{"formula": "Sb₈Se₅STe₆", "sg": "No. 8", "xc": "MACE-MPA-0+D3(BJ) (machine-learned potential)", "volume [Å³ per atom]": 28}
{"formula": "AgPt₂Cr", "sg": "No. 123", "xc": "PBEsol+SOC", "magnetic moment [μB per atom]": 0.0}
{"formula": "2H-molybdenum(IV) telluride", "case": "+1.5% shear strain between [11-20] and [0001]", "xc": "r2SCAN+rVV10", "calculated band gap [eV]": 0.9, "observed": "unstrained MoTe2 (2H, P63/mmc): band gap = 0.88 eV (300 K, infrared measurement at ambient conditions)"}
{"formula": "Al₃AuY₄", "sg": "No. 25", "xc": "PET-OMat-S (machine-learned potential)", "remark": "without LO-TO splitting", "highest zone-center phonon [cm⁻¹]": 311}
{"formula": "CuPdPTe₂", "sg": "No. 36", "xc": "PBEsol", "density of states within about 0.2 eV of the Fermi level [states/eV per atom]": 0.356}
{"formula": "Hg3ZnSTe3", "sg": "R3m", "xc": "PBEsol", "bulk modulus [GPa]": 46}
{"formula": "Ga₂P₂SnO₈", "sg": "No. 147", "xc": "HSEsol", "calculated band gap [eV]": 4.5}
{"formula": "As₂SSe₂", "sg": "No. 166", "case": "at 8 GPa", "xc": "PBEsol+D3(BJ)", "volume [Å³ per atom]": 19}